First-principles data

PbSn2In3Li2 (Pmmm, orthorhombic), under biaxial strain of +1.5% in the (001) plane | PW91 | volume per atom: 25.7 Å3/atom
Ni2CoPtSi8 (Cm, monoclinic) | DFT-PBE | volume per atom: 13.9 Å3/atom
ordered Mg0.5Cd0.25Zn0.25O (Cm, monoclinic) | DFT-PBE | volume per atom: 13.3 Å3/atom
MnFe (P4/mmm) | CHGNet 0.3.0 (machine-learned potential) | volume per atom: 10.5 Å3/atom
rhodium aluminide (P-6m2, hexagonal) | SevenNet-l3i5 (machine-learned potential) | volume per atom: 14.5 Å3/atom
Sn2V (P6422, hexagonal) | DFT-PBEsol | volume per atom: 19.1 Å3/atom [measured: Sn2V (Fddd): volume 20.24 Å³/atom (diffraction)]
TiGeSiO6 (P2, monoclinic), ε_[001] = -1.2%, uniaxial | rigid-ion Morse (force field) | volume per atom: 16.6 Å3/atom
FeMnTi2 (P4/mmm, tetragonal), under biaxial strain of +2.25% in the (001) plane | CHGNet 0.3.0 (machine-learned potential) | volume per atom: 13.3 Å3/atom
ordered PdTe0.5Se0.5S (Pc, monoclinic), ε_[001] = +2.4%, uniaxial | PET-MAD-S 1.6 (machine-learned potential) | volume per atom: 23.5 Å3/atom
Ga3In4Sb6As (R3m, rhombohedral) | DFT-PBE | volume per atom: 33.2 Å3/atom
NiIr2Si6 (P-3m1, trigonal) | PET-OMat-S (machine-learned potential) | volume per atom: 14.9 Å3/atom
Ga5InPAs5 (Cm, monoclinic) | GFN1-xTB (tight binding) | volume per atom: 23.9 Å3/atom
Ti2TaZrSi4 (Pmmm, orthorhombic) | DFT-PBE | volume per atom: 16.0 Å3/atom
cubic titanium(IV) carbide, at 5 gigapascals | GFN1-xTB (tight binding) | volume per atom: 9.6 Å3/atom [measured: TiC (Fm-3m) at ambient pressure: volume 10.13 Å³/atom (diffraction)]
TiY3O6 (P-62m, hexagonal), under biaxial strain of +1.5% in the (0001) plane | DFT-PBEsol | volume per atom: 17.1 Å3/atom
Hf2Au (I4/mmm) | WC | volume per atom: 20.0 Å3/atom [measured: volume 20.19 Å³/atom (diffraction)]
1T-iridium ditelluride | optB88-vdW | volume per atom: 26.3 Å3/atom [measured: IrTe2 (C2): volume 23.77 Å³/atom (100 K, diffraction)]
Li2AuAsTe4 (P-42m, tetragonal), under biaxial strain of -0.8% in the (110) plane | PBE+D4 | volume per atom: 29.2 Å3/atom
Sr2RuNbO6 (I4/m) | revPBE | volume per atom: 13.0 Å3/atom
Sn2PbBaO6 (P4/mmm, tetragonal), at 5 gigapascals | PET-OMat-S (machine-learned potential) | volume per atom: 13.9 Å3/atom
RuCo2NiSi8 (R3m) | MACE-MPA-0 (machine-learned potential) | volume per atom: 13.6 Å3/atom
h-BN (P63/mmc), -2% biaxial strain in the (0001) plane | DFT (LDA) | volume per atom: 8.2 Å3/atom [measured: unstrained BN (P63/mmc): volume 9.04 Å³/atom (diffraction)]
MoNb2N3 (Immm, orthorhombic) | DFT-PBE | volume per atom: 10.6 Å3/atom
triniobium germanide (Pm-3m, cubic) | PET-OMat-S (machine-learned potential) | volume per atom: 17.4 Å3/atom [measured: Nb3Ge (Pm-3n): volume 17.25 Å³/atom (diffraction)]